Computed values

LDA (VWN) predicts that TaNb3V2N6 [P3m1] has a DOS near EF (about ±0.4 eV) of 0.184 states/eV per atom.
PBEsol predicts that Fe₁₃Sn₃ intermetallic [Pm3̄m] has a DOS near EF (about ±0.4 eV) of 0.888 states/eV per atom, a DOS spin polarization near EF of -25.35 % and a largest atomic spin magnetic moment of 2.624 μ_B.
AM05 gives tantalum niobium vanadium nitride (Ta₄NbVN₆) [P6̄] (at 2.5 GPa) a DOS near EF (about ±0.4 eV) of 0.202 states/eV per atom.
PBEsol predicts that CrGa4 [C2/m] (+1% biaxial strain in the (001) plane) has a DOS near EF (about ±0.4 eV) of 0.506 states/eV per atom and a largest atomic spin magnetic moment of 2.648 μ_B.
PBEsol predicts that KRuO4 [I41/a] (remark: doubtful: the average over energy may be far from the value at the Fermi level itself, and can even change the other way) has a DOS near EF (about ±0.4 eV) of 0.537 states/eV per atom and a DOS spin polarization near EF of 54.93 %.
PBE gives Ir₃CuAl₁₂ intermetallic [Pmm2] a DOS near EF (about ±0.4 eV) of 0.263 states/eV per atom.
PBE gives lithium gold antimonide (LiAuSb) [P4̄3m] a DOS near EF (about ±0.4 eV) of 0.410 states/eV per atom.
PBEsol gives Zn₃Ge₃Sb₄F₄ [Imm2] a DOS near EF (about ±0.4 eV) of 0.351 states/eV per atom.
GFN1-xTB (tight binding) predicts that Nb₂W₂S₅TeSe₂ [Pm] (strained +1.12% in shear between [010] and [100]) (remark: doubtful: it relaxed to a cell whose proportions differ from the given one's by over 8%) has a DOS near EF (about ±0.4 eV) of 0.454 states/eV per atom, a strain energy of 0.317 meV atom⁻¹ and a shear component of the stress tensor of 0.533 GPa.
PBEsol predicts that L10 FePd (alternating spin-up and spin-down (100) planes) has a DOS near EF (about ±0.4 eV) of 1.076 states/eV per atom, a largest atomic spin magnetic moment of 2.844 μ_B and an energy relative to the ferromagnetically initialized state of 92.46 meV per Fe atom. When FePd (P4/mmm) is measured, the ordered moment is 3.01 μB (for Fe, extrapolated from room temperature to 0 K, by neutron diffraction).
PBEsol predicts that silver indium antimonide (Ag₅In₃Sb₄) [Pmm2] (+0.8% isotropic strain within the (001) plane) has a DOS near EF (about ±0.4 eV) of 0.379 states/eV per atom, a strain energy of 0.672 meV atom⁻¹ and a mean in-plane stress (negative in compression) of 0.544 GPa.
PBE predicts that Ti3Mo3Al2C4 [P3m1] has a DOS near EF (about ±0.4 eV) of 0.441 states/eV per atom.
r2SCAN+D3(BJ) predicts that ordered MoSe₀.₇₅Te₁.₂₅ [Pm] (remark: doubtful: the average over energy may be far from the value at the Fermi level itself, and can even change the other way) has a DOS near EF (about ±0.4 eV) of 0.284 states/eV per atom.
optB88-vdW predicts that ordered W₀.₅Mo₀.₅Al₅ [P312] (uniaxial strain ∥ [11̄00]: +0.75%) has a DOS near EF (about ±0.4 eV) of 0.181 states/eV per atom.
LDA gives Ba4Bi3 [I-43d] (remark: doubtful: the average over energy may be far from the value at the Fermi level itself, and can even change the other way) a DOS near EF (about ±0.4 eV) of 0.601 states/eV per atom.
r2SCAN predicts that tungsten titanium vanadium oxide (W₂TiVO₈) [Pmmm] (remark: doubtful: the cells may be in different spin or electronic states, so their differences needn't come from the stated change) has a DOS near EF (about ±0.4 eV) of 0.575 states/eV per atom.
r2SCAN+SOC predicts that niobium silicide (Nb₃Si) [P4₂/n] (in the Zr₃Si lattice) has a DOS near EF (about ±0.4 eV) of 0.805 states/eV per atom.
r2SCAN gives Ti₄Nb₂C₃N₃ [Pm] ((001) biaxial strain, ε∥ = +1.6%, ε⊥ = 0) a DOS near EF (about ±0.4 eV) of 0.328 states/eV per atom, a strain energy of 10.36 meV atom⁻¹ and a mean in-plane stress (negative in compression) of 10.08 GPa.
PBEsol predicts that PdTeSe [P2₁/c] (uniaxial strain ∥ [001]: -0.8%) (remark: doubtful: this method may have relaxed the cell to another structure than the given one) has a DOS near EF (about ±0.4 eV) of 0.568 states/eV per atom, a strain energy of 0.398 meV atom⁻¹ and a uniaxial stress (+ tensile, − compressive) of -0.737 GPa.
SCAN gives hafnium niobium nitride (HfNb₂N₃) [P4/mmm] a DOS near EF (about ±0.4 eV) of 0.439 states/eV per atom.
rev-vdW-DF2 gives magnesium copper oxide (MgCu₂O₃) [P4mm] (at 12 GPa) (remark: doubtful) a DOS near EF (about ±0.4 eV) of 0.499 states/eV per atom.
PBEsol predicts that potassium chromium platinum fluoride (K₄CrPtF₁₂) [R3̄m] (remark: doubtful) has a DOS near EF (about ±0.4 eV) of 0.231 states/eV per atom and a DOS spin polarization near EF of 90.98 %.
PBE+D3(BJ) predicts that Ta2WMoSe8 [P3m1] (+1.5% biaxial strain in the (0001) plane) (remark: doubtful) has a DOS near EF (about ±0.4 eV) of 0.351 states/eV per atom.
PBE gives hafnium zirconium titanium nitride (Hf₃Zr₂TiN₆) [Cm] (uniaxial strain ∥ [100]: -1%) a DOS near EF (about ±0.4 eV) of 0.350 states/eV per atom, a strain energy of 1.739 meV atom⁻¹ and a uniaxial stress (+ tensile, − compressive) of -4.638 GPa.